Within HISS+SOC, YInSc2Te2 [P4mm] (+1.6% biaxial strain in the (001) plane) is found to have a theoretical electronic band gap of 0.00 eV.

Within evGW0@r²SCAN, MgWO4 [C2/c] is found to have a theoretical electronic band gap of 6.35 eV. As measured, MgWO4 (wolframite, monoclinic, P2/c) has a band gap of 4.06 eV.

Within HSE06, NaRhS2 [P-3m1, trigonal] (-1% strain applied along the [11-20] axis) is found to have a theoretical electronic band gap of 2.09 eV.

platinum monogermanide (PtGe) [P2_13, cubic] was studied in HISS, where its theoretical electronic band gap equals 0.00 eV. In the lab, PtGe (phase not stated) shows a band gap of 0 eV (a metal, no gap).

Within r2SCAN, BaMgAg2Ga [Imm2] is found to have a theoretical electronic band gap of 0.00 eV.

K2S3SeSnTh [Pm, monoclinic] was studied in DD-r²SCANH+SOC, where its theoretical electronic band gap equals 2.47 eV.

Bi4S7Sn [P-3m1, trigonal] was studied in LDA, where its theoretical electronic band gap equals 0.49 eV.

Within AM05, Ga2HfMgO6 [R3, rhombohedral] (+2.4% [11-20] uniaxial strain, lateral dimensions fixed) is found to have a theoretical electronic band gap of 3.41 eV.

Within HSE06, Al2Ta [P4/nmm, tetragonal] is found to have a theoretical electronic band gap of 0.00 eV.

ordered Ba0.5Ca0.5ZnCd [P-3m1, trigonal] was studied in r2SCAN, where its theoretical electronic band gap equals 0.00 eV.

Within optB88-vdW, C2CrMoVW [P4mm, tetragonal] is found to have a theoretical electronic band gap of 0.00 eV.

Hf3Pt2SSe9 [P3m1, trigonal] was studied in HSE06, where its theoretical electronic band gap equals 0.77 eV.

Y2CoPtB [P4/mmm] was studied in r2SCAN, where its theoretical electronic band gap equals 0.00 eV.

SiSe2 [C2221] was studied in PBEsol+D3(BJ), where its theoretical electronic band gap equals 1.90 eV. Experimentally, SiSe2 (phase not stated) has a band gap of 2.4 eV.

As2SSc3 [Immm, orthorhombic] (pressurized to 15 GPa) was studied in HSE06, where its theoretical electronic band gap equals 0.00 eV.

Within TPSS, delafossite CuInO2 [R-3m] (+1.5% uniaxial strain along [11-20], other dimensions held) is found to have a theoretical electronic band gap of 0.40 eV.